DFT results

| Crystal | Space group | System | Method | Volume per atom [Å³/atom] | measured |
|---|---|---|---|---|---|
| orthorhombic Al4InP3As2 | Imm2, no. 44 | -1.2% biaxial strain in the (001) plane | PBEsol | 22 | - |
| ReVB2 | Amm2 | - | HSEsol | 9 | - |
| 4H hexagonal Ag | - | +2.4% uniaxial strain along [11-20] | HISS | 18 | unstrained Ag (P63/mmc): volume 18.04 Å³/atom (diffraction) |
| trigonal Al2Ga2N3As | P3m1, no. 156 | at 5 GPa | HSE06 | 13 | - |
| tetragonal VNbF6 | I4/mmm, no. 139 | +4.5% biaxial strain in the (001) plane | PBEsol | 17 | - |
| tetragonal Mg4K2Cs2SbAs3 | I4mm, no. 107 | - | LDA | 29 | - |
| tetragonal PdPtHf4 | P4/mmm, no. 123 | -2.4% uniaxial strain along [001] | TM | 19 | - |
| hexagonal In2RuMg6 | P-62m, no. 189 | - | PBEsol | 21 | - |
| In2Al2N3As | Pm | -2% biaxial strain in the (001) plane | BLYP | 16 | - |
| tetragonal CuPd2Sc3 | P4/mmm, no. 123 | - | HSE03 | 18 | - |
| rhombohedral Zn2Cd2BeTe5 | R3m, no. 160 | - | PET-OMat-S (machine-learned potential) | 31 | - |
| orthorhombic Cd2BeO3 | Imm2, no. 44 | - | r²SCAN | 12 | - |
| SnSiO3 | R-3 | - | r2SCAN-L | 14 | - |
| orthorhombic Zn2BeSeTe2 | Imm2, no. 44 | - | AM05 | 24 | - |
| hexagonal KIF2 | P63/mmc, no. 194 | +1.5% biaxial strain in the (10-10) plane | WC | 26 | - |
| tetragonal TaAs | I41md, no. 109 | - | MS-B86bl | 17 | - |
| tetragonal Zr2BiKO6 | P4mm, no. 99 | - | HSE06 | 15 | - |
| HfSi2C3 | Pmm2 | - | PET-MAD-S 1.6 (machine-learned potential) | 12 | - |
| tetragonal Cd2HgMg2S5 | I-4m2, no. 119 | at 1.5 GPa | MACE-MPA-0 (machine-learned potential) | 25 | - |
| trigonal Ti2Hf2O | P-3m1, no. 164 | - | r²SCAN | 16 | - |
| tetragonal GaAl3Mn2Ti2 | I4mm, no. 107 | - | MACE-MPA-0 (machine-learned potential) | 15 | - |
| tetragonal In4PAs2Sb | P-4m2, no. 115 | - | r²SCAN | 29 | - |
| rhombohedral AlGaSb2 | R3m, no. 160 | - | LDA | 28 | - |
| orthorhombic Al3BP3Sb | Pmm2, no. 25 | - | PET-OMat-S (machine-learned potential) | 20 | - |